DFT results

a learned potential, harmonic, on a structure that the potential relaxed and DFT didn't run on perovskite TiFeO3 finished: MLIP-predicted lowest ω_opt(Γ) (< 0 if imaginary) = -162 cm^-1, highest Γ-point phonon frequency without LO-TO splitting (machine-learning potential) = 775 cm^-1, lowest phonon frequency at cell-doubling wavevectors from a machine-learning potential (negative if imaginary) = -105 cm^-1, largest imaginary phonon frequency from a machine-learning potential (given as negative, 0 if none) = -162 cm^-1, maximum phonon frequency (machine-learning potential) = 775 cm^-1 [experimental value: TiFeO3 (ilmenite, R-3): highest zone-centre phonon 681.7 cm⁻¹ (300 K, Raman spectroscopy)]
HSEsol run on K2Se3 (Cmc21, no. 36) finished: calculated band gap = 1.5 eV
PBE run on VKH3 (Pm-3m, no. 221) finished: magnetic moment = 0.0 μ_B/atom
r2SCAN+rVV10 run on Y2Pm3S4 (P-3m1, no. 164) finished: calculated density = 5.68 g/cm³, ΔE vs. competing phases = 11 meV atom⁻¹, DOS at E_F = 0.45 per eV per atom
PBE run on Lu2O2Te (I4/mmm) finished: calculated smallest valence-to-conduction band separation at the same k-point = 2.02 eV
r²SCAN run on RhTaAs (Pnma, no. 62) finished: calculated band gap = 0.0 eV
r²SCAN run on EuSeO3 (R3c, no. 161) finished: calculated band gap = 0.8 eV
PBE run on NbFeF6 (Fm-3m, no. 225) finished: largest atomic magnetic moment = 3.36 Bohr magnetons, μ_0M_s = 0.26 T, magnitude of the spin polarization at the Fermi level = 100 %, energy gain of the FM state over the most stable alternative spin configuration = 76 meV per magnetic atom